Ge1 Sr1 Te5 Y4 in C2/m, no. 12
functional: HSE06
theoretical band gap: 0.62 eV

Co2 Fe1 Mn1 in Fm-3m, no. 225
functional: r2SCAN
compression modulus: 203 GPa

In1 Li1 Mg1 in Cmcm, no. 63, (010) surface plane
functional: r2SCAN
surface energy σ: 0.54 J/m^2

Ga2 O6 Sr3 in I4/mmm, no. 139, gap: HSE06, wavelength: 589, thickness: 500
functional: r2SCAN with spin-orbit coupling, by independent particles and with the shift to HSE06's gap, where absorption reaches 1 per μm
remark: by direct transitions alone, 0.69 eV above the indirect gap
absorption onset (α = 1 μm⁻¹) with SOC: 3.53 eV

ZnBe3Te4 in P-43m, temperature: 300, mass of: Zn, mass: 9.0
functional: Boltzmann equation in r2SCAN, with Zn's mass set to 9
wave-like tunneling fraction of the lattice thermal conductivity at 300 K from the Boltzmann transport equation in r2SCAN with the mass of one element altered: 0.60 %
four-phonon contribution to the total scattering rate of heat-carrying phonons at 300 K with one element's mass modified (BTE, r2SCAN): 9.5 %
phonon MFP at 50% κL accumulation at 300 K from the r2SCAN BTE with the atomic mass of one element modified: 120.6 nm
r2SCAN phonon thermal conductivity in the a direction at 300 K from Boltzmann transport theory with one element's mass artificially altered: 39.12 W/mK
κL along b at 300 K (r2SCAN, phonon BTE, modified mass for one element): 39.12 W/mK
c-axis lattice thermal conductivity at 300 K from the Boltzmann transport equation in r2SCAN with the atomic mass of one element altered: 39.12 W/mK

O8 Te3 Zn2 in C2/c, no. 15
functional: r2SCAN
enthalpy of formation: -1.28 eV/atom
measured: formation enthalpy -1722 kJ/mol, or -1.373 eV/atom (powder, 298.15 K, acid-solution calorimetry in 5 N HCl)

Pd6Ag2P in Fm-3m
functional: linear response in r2SCAN
electron-phonon coupling strength: 0.25

Ba1 Ge2 O5 in Cmce, no. 64
functional: r2SCAN
energy of the next band above the CBM at the same k-point, relative to the CBM: 0.81 eV
minimum VB1–VB2 splitting over states near the VBM: 0.00 eV
effective hole mass mh* along the direction of smallest mass: 0.98 m_0
largest principal effective mass of holes: 27.84 m_0
abs(Ev↑ − Ev↓): 0.00 eV
separation ΔE between the top valence band and the next lower band at the hole band edge: 0.03 eV